We ran r²SCAN on monoclinic ZnCd₅Se₃STe₂ in Cm, No. 8 and found that its atomic volume is 29.2 A^3/atom. We ran HSE on cubic Al₄Ni₃Rh in Im-3m, No. 229 and found that its E_f is -0.84 eV atom⁻¹. When Zr4AlC2P in P-6m2 is calculated with GGA-PBEsol, the calculated density is 5.727 g/cm^3, the mean distance to the closest neighbouring atom is 2.438 Å, the lattice parameter along the a axis is 3.351 Å, the lattice parameter c is 13.32 Å and the Al-site bond length averaged over the 6 nearest neighbours is 3.026 Å. When rhombohedral KNbO3 in R3m is calculated with GGA-PBEsol, the atomic volume is 12.8 A^3/atom. Measurements on KNbO3 (P4mm) find a volume of 12.98 Å³/atom (diffraction).